DFT results

cubic HfO₂ / revPBE / theoretical band-gap energy: 3.86 eV; vs expt.: HfO2 (P21/c): band gap 5.9 eV